When NbVC (P3m1) is calculated with PBEsol, the atomic volume is 12 Å3/atom. We ran EAM (force field) on Fe₂CoPt₃Ni₂ (Fmm2) and found that its atomic volume is 12 Å3/atom. We ran PET-OMat-S (machine-learned potential) on GaAlPSb (R3m) and found that its atomic volume is 26 Å3/atom. We ran r2SCAN on ordered Sr₀.₇₅Ca₀.₂₅Si₂ (C222) and found that its atomic volume is 22 Å3/atom. We ran LDA on HfZrS₂Se₂ (C2) and found that its atomic volume is 27 Å3/atom. When HfTiV₂Zn₁₂ (I4/mmm) is calculated with r2SCAN, the atomic volume is 14 Å3/atom. When lanthanum yttrium oxide (P2₁/m) is calculated with SevenNet-0 (machine-learned potential), the atomic volume is 15 Å3/atom. When Zr₂Ni₂In (P4/mbm) is calculated with PBE, the atomic volume is 17 Å3/atom. We ran LDA on In₂GaAs₃ (I4̄m2) and found that its atomic volume is 26 Å3/atom. We ran PBE on WMoC (Pna2₁) and found that its atomic volume is 13 Å3/atom. We ran Stillinger-Weber (force field) on ordered Zn₀.₇₅Hg₀.₂₅Te (P4̄3m) and found that its atomic volume is 30 Å3/atom. We ran PBEsol on InAl₂SbAs₂ (Imm2) and found that its atomic volume is 26 Å3/atom. When BaYAs (I4/mmm) is calculated with PET-OMat-S (machine-learned potential), the atomic volume is 29 Å3/atom. When ordered Si₂.₅Ge₀.₅N₄ (R3̄m) is calculated with PBEsol, the atomic volume is 9 Å3/atom. When Ti₃F₆Br₅Cl (C2) is calculated with PBE+D3(BJ), the atomic volume is 24 Å3/atom. When θ-Al2O3 (C2/m) is calculated with PBEsol, the atomic volume is 9 Å3/atom. Experimentally, Al2O3 (C2/m) has a volume of 9.37 Å³/atom (diffraction). We ran PET-MAD-S 1.6 (machine-learned potential) on BeCdHgSe₃ (P3m1) and found that its atomic volume is 25 Å3/atom. When In₂GaSeS₃ (P3m1) is calculated with rev-vdW-DF2, the atomic volume is 25 Å3/atom. When rock-salt calcium telluride is calculated with LDA, the atomic volume is 30 Å3/atom. In experiments on it, the volume is 31.93 Å³/atom (diffraction). When CoNi2Si6 (Immm) is calculated with r²SCAN+rVV10, the atomic volume is 13 Å3/atom. When Na3BSe3 (C2/c) is calculated with PBEsol, the atomic volume is 23 Å3/atom. When WMo₂ (Cmmm) is calculated with PET-OMAD-S (machine-learned potential), the atomic volume is 15 Å3/atom. We ran LDA on InGaSSe (R3m) and found that its atomic volume is 24 Å3/atom. When TiGe₂O₆ (C2) is calculated with PBEsol, the atomic volume is 15 Å3/atom. When SiGeO4 (I41md) is calculated with r2SCAN, the atomic volume is 9 Å3/atom. When α-quartz germanium dioxide (P3₁21) is calculated with PBE, the atomic volume is 14 Å3/atom. When it is measured, the volume is 13.53 Å³/atom (diffraction). When La₂TaSbO₈ (Cm) is calculated with PBEsol, the atomic volume is 14 Å3/atom. When ordered Al₀.₅In₀.₅Sb (P4̄m2) is calculated with LDA, the atomic volume is 31 Å3/atom. When CdHgTe2 (P3m1) is calculated with PET-OMAD-S (machine-learned potential), the atomic volume is 34 Å3/atom. We ran PBE on Cd₃S₂Te (I4̄m2) and found that its atomic volume is 29 Å3/atom. We ran GFN1-xTB (tight binding) on Si₇C (R3) and found that its atomic volume is 17 Å3/atom. We ran AM05 on MnPdGe (P6̄2m) and found that its atomic volume is 14 Å3/atom. In experiments on it, the volume is 15.17 Å³/atom (diffraction).